DFT results

Compound  Space group  System  Functional  Remark  Result  measured
MoB (molybdenum monoboride)  I41/amd  +1.6% biaxial strain in the (100) plane  HSE06 hybrid DFT  -  computed E_gap 0.00 eV  unstrained MoB (α, I41/amd): band gap 0 eV (metallic, no gap)
BeCdHgSe3  P3m1  -  DFT (PBEsol)  -  computed E_gap 0.28 eV  -
ordered Ti0.5Zr0.5S1.5Se0.5  Cm  -  r2SCAN+D3(BJ)  -  reciprocal of the direction-averaged inverse hole effective mass 0.271 m₀  -
CaMnF6  R-3  -4.5% uniaxial strain along [0001], other dimensions held  r2SCAN meta-GGA  -  computed E_gap 3.60 eV  -
Mg3CdS4  R-3m  on the lattice of Mg3ZnS4  DFT (PBEsol)  -  total (electronic + ionic) dielectric constant 14.8  -
ordered Mg0.75Hg0.25S  Cmmm  -  HSE06 hybrid DFT  -  effective mass of electrons 0.24 m₀  -
Cu2CrAlO4  C2/m  -  AM05  doubtful: it includes the strain energy of another functional's geometry  E_form -1.75 eV/atom  -
TiAuGa  F-43m  -3.6% biaxial strain in the (001) plane, other dimensions held  MACE-MPA-0 (machine-learned potential)  -  energy relative to the unstrained structure 39.26 meV per atom; average in-plane stress (tensile positive) -10.33 GPa  -
RbYS2  P63/mmc  +1.5% biaxial strain in the (10-10) plane  r2SCAN meta-GGA  -  lowest Γ-point phonon frequency excluding acoustic modes (imaginary reported as negative) 43.82 cm⁻¹  -
Mo5W4  P-3m1  -  HISS  -  computed E_gap 0.00 eV  -
FrTl2Cl3  I4/mmm  -  PET-MAD-S 1.6 (machine-learned potential)  -  volume 37.5 A^3/atom  -
Ba4Cu2Sb3P  Cm  -  AM05  -  volume 32.1 A^3/atom  -
CaLaS2  P4/mmm  -  r2SCAN meta-GGA  -  D(E) averaged from about 0.2 eV below to about 0.2 eV above E_F 0.307 states/eV per atom; mean Fermi velocity ⟨v_F⟩ 7.499 10⁵ m/s; Drude ħω_p (rms average over x, y and z) 4.436 eV; intraband plasma frequency ω_p (E ∥ ab) 4.552 eV; Drude plasma energy ħω_p along the c axis 4.195 eV; (ρλ)_avg over directions 19.42 10⁻¹⁶ Ω m²  -
BaNb2O6 (barium metaniobate)  C2/m  -  r2SCAN+D3(BJ)  -  average ε_∞ 3.892; long-wavelength refractive index n_∞ averaged over polarisation directions 1.973  -
ordered CuIn0.5Al0.5Se0.5S1.5  P1  -  DFT (PBEsol)  doubtful  average ε_∞ 8.930; long-wavelength refractive index n_∞ averaged over polarisation directions 2.988  -
L12 ZrRh3  -  -  PET-OMAD-S (machine-learned potential)  -  lowest Γ-point phonon frequency excluding acoustic modes (imaginary reported as negative) 155.0 cm⁻¹  -
Zr2PdAu3  P4mm  -  r2SCAN meta-GGA  without LO-TO splitting  highest phonon wavenumber at q = 0 (without LO–TO splitting) 209 cm⁻¹  -
Pt2AgGa2  P-3m1  on the lattice of Pt2ZnGa2  HSE06 hybrid DFT  -  computed E_gap 0.00 eV  -
CsPb2F5  I4/mmm  +0.8% uniaxial strain along [100]  r2SCAN+rVV10+SOC  -  energy relative to the unstrained structure 0.276 meV per atom; stress along the uniaxial loading direction (positive for tension) 0.596 GPa  -
TaNb2Pd3  P4/mmm  -  r2SCAN meta-GGA  -  c-axis resistivity–mean free path product 7.637 10⁻¹⁶ Ω m²  -
rock-salt InN  Fm-3m  +3% uniaxial strain along [110], other dimensions held  r2SCAN+SOC  -  energy relative to the unstrained structure 11.50 meV per atom; stress along the uniaxial loading direction (positive for tension) 9.388 GPa  -
ZnSiAs2 (zinc silicon arsenide)  R3m  at 6 GPa  LDA+SOC  -  D(E) averaged from about 0.2 eV below to about 0.2 eV above E_F 0.151 states/eV per atom; mean Fermi velocity ⟨v_F⟩ 4.485 10⁵ m/s  -
CoSi2 (cobalt disilicide)  P4/mmm  -  DFT (PBEsol)  -  volume 12.3 A^3/atom  CoSi2 (Fm-3m): volume 12.87 Å³/atom (diffraction)
ZrTi2N3  P-6m2  -  PET-OMAD-S (machine-learned potential)  -  lowest Γ-point phonon frequency excluding acoustic modes (imaginary reported as negative) 83.36 cm⁻¹  -